At the CHGNet 0.3.0 (machine-learned potential) level, B-type Lu2O3 shows a volume of 13 Å³ per atom. In the lab, Lu2O3 (I213) shows a volume of 14.02 Å³/atom (diffraction).
At the PET-OMat-S (machine-learned potential) level, Al2 As1 In2 P1 Sb2 in Amm2 shows a volume of 29 Å³ per atom.
At the SevenNet-0 (machine-learned potential) level, Ge3 Ni4 Si3 Sn2 Sr4 in Cm shows a volume of 21 Å³ per atom.
According to r2SCAN+rVV10, Al5 Co1 Ni4 in C2/m has a volume of 12 Å³ per atom.
At the r2SCAN level, In4GaAs3Sb2 in R3m shows a volume of 30 Å³ per atom.
According to r2SCAN, Ca4 Se1 Sr2 Te5 in C2/m has a volume of 33 Å³ per atom.
According to PET-OMAD-S (machine-learned potential), N2 Ta1 W1 in Cmc2_1 has a volume of 10 Å³ per atom.
According to SevenNet-0 (machine-learned potential), La1 O4 Sb1 in C2/c has a volume of 14 Å³ per atom.
At the PET-MAD-S 1.6 (machine-learned potential) level, Ga2 Se1 Te2 in Cc shows a volume of 30 Å³ per atom.
According to HSE06+D3, Br3 In1 in C2/m has a volume of 33 Å³ per atom. In experiments on it, the volume is 30.33 Å³/atom (diffraction).
At the PBEsol level, Au1 La2 Li1 O2 Se2 in P-4m2 shows a volume of 19 Å³ per atom.
According to PBEsol, Ni7 Pd1 Se8 in P-3m1 has a volume of 15 Å³ per atom.
At the PBEsol level, Ag1 Sc1 Sr1 Te3 in Cmcm shows a volume of 28 Å³ per atom.
At the r2SCAN level, As1 Ca2 P1 Pd2 in Cm shows a volume of 21 Å³ per atom.
At the PBEsol level, Sc6GeTe5 in C2/m shows a volume of 24 Å³ per atom.
At the r2SCAN level, SnSiN2 in Ima2 shows a volume of 13 Å³ per atom.